Calculated properties

Task: estimate the PET-OMat-S (machine-learned potential) result for Ti6Mn3Al2Tl [Cmmm].
Answer: V/N 15 Å^3/atom

Q: What does HSE06 give for Cs2N3Br [P4/mbm]?
A: The V/N is 29 Å^3/atom.

Task: estimate the vdW-DF2 result for AlIrRuHf [F-43m] (+1% uniaxial strain parallel to [111]).
Answer: V/N 17 Å^3/atom

Task: estimate the r²SCAN+D3(BJ) result for N2SeS2O2 [C2/c] (at a pressure of 1 GPa).
Answer: V/N 17 Å^3/atom

Task: estimate the PET-OMat-S (machine-learned potential) result for Zr2MoC3 [P3m1].
Answer: V/N 15 Å^3/atom

Q: What does r2SCAN give for LiNaSe [P4/nmm]?
A: The V/N is 20 Å^3/atom.

Q: What does PET-OMat-S (machine-learned potential) give for Si3C [Pmn21] (ε_biax = -0.5% in the (100) plane)?
A: The V/N is 15 Å^3/atom.

Q: What does EAM (force field) give for Zr2Mg3 [R-3m] (ε_biax = +3% in the (0001) plane)?
A: The V/N is 23 Å^3/atom.

Q: What does HSE06 give for SnHgCu2Te4 [I-42m] (ε_biax = +0.75% in the (001) plane)?
A: The V/N is 31 Å^3/atom.

Q: What does PBEsol give for BiHfLaO6 [P312]?
A: The V/N is 15 Å^3/atom.

Q: What does r2SCAN give for OsK2O2Br4 [I4/mmm]?
A: The V/N is 27 Å^3/atom.

As measured, GaTe (C2/m) has a volume of 29.94 Å³/atom (diffraction).
Q: What does HSE06+D3(BJ) give for hexagonal gallium monotelluride?
A: The V/N is 29 Å^3/atom.